First-principles data

Crystal & Space group & Method & Electron-phonon coupling strength & experiment \\
\hline
cubic Nb$_{6}$AlTe & #210 & linear response in r2SCAN & 0.99 & - \\
ThSi & Pnma & linear response in PBEsol & 0.41 & - \\
AcCuO3 & Pm-3m & linear response in PBEsol & 0.27 & - \\
tetragonal ScMgZr & #99 & linear response in PBEsol & 0.49 & - \\
tetragonal Ta$_{2}$Nb & #139 & linear response in PBEsol & 0.99 & - \\
orthorhombic Rh$_{2}$HgBi$_{3}$ & #42 & linear response in PBEsol & 0.45 & - \\
orthorhombic CaPtGa$_{2}$ & #63 & linear response in PBEsol & 0.45 & - \\
Ra2Mg & I4/mmm & linear response in PBEsol & 0.34 & - \\
orthorhombic LaPd$_{5}$ & #65 & linear response in PBEsol & 0.16 & - \\
tetragonal Tl$_{2}$PbSe$_{3}$ & #139 & linear response in PBEsol & 0.90 & - \\
tetragonal Ba$_{2}$Cd & #139 & linear response in PBEsol & 0.44 & - \\
tetragonal MgHg$_{2}$ & #139 & linear response in PBEsol & 0.48 & - \\
Zr2As3Se & P4mm & linear response in PBEsol & 0.30 & - \\
tetragonal BaGa$_{2}$Ge$_{2}$ & #139 & linear response in PBEsol & 0.49 & - \\
Pd2AgH2 & P3m1 & linear response in PBEsol & 0.37 & - \\
rock-salt tin arsenide & #225 & linear response in r2SCAN & 0.55 & electron–phonon coupling constant 0.66 (single crystal, by McMillan's formula, inverted McMillan equation from Tc and calorimetric Debye temperature) \\
rhombohedral ErNb$_{3}$C$_{4}$ & #166 & linear response in PBEsol & 0.97 & - \\
tetragonal CaNi$_{2}$Ge$_{2}$ & #139 & linear response in PBEsol & 0.40 & - \\
AuCu3-type YSn3 & Pm-3m & linear response in r2SCAN & 1.30 & - \\
rhombohedral In$_{2}$Pb$_{4}$Sn & #166 & linear response in PBEsol & 1.31 & - \\
orthorhombic Nb$_{2}$Be$_{3}$ & #43 & linear response in PBEsol & 0.52 & - \\
Sc2GeB2 & P-6m2 & linear response in PBEsol & 0.79 & - \\
orthorhombic Sr$_{2}$GaGe & #38 & linear response in PBEsol & 0.27 & - \\
ThBeSi & P63/mmc & linear response in PBEsol & 0.10 & - \\
Ti4Tc & Cmcm & linear response in r2SCAN & 0.65 & - \\
trigonal SrAl$_{2}$Si$_{2}$ & #164 & linear response in PBEsol & 0.21 & - \\
hexagonal ZrBeZn & #186 & linear response in PBEsol & 0.25 & - \\
tetragonal YPdSi$_{3}$ & #107 & linear response in r2SCAN & 0.88 & - \\
cubic Rh$_{3}$SnH & #221 & linear response in PBEsol & 0.36 & - \\
hexagonal Pt$_{2}$NbAl & #194 & linear response in PBEsol & 0.52 & - \\
rhombohedral tin triphosphide & #166 & linear response in r2SCAN & 0.35 & - \\
tetragonal CaIrSi$_{3}$ & #107 & linear response in PBEsol & 0.55 & electron–phonon coupling constant 0.56 (noncentrosymmetric tetragonal, CeIrSi3 structure type, single crystal, by McMillan's formula, specific heat with McMillan inversion) \\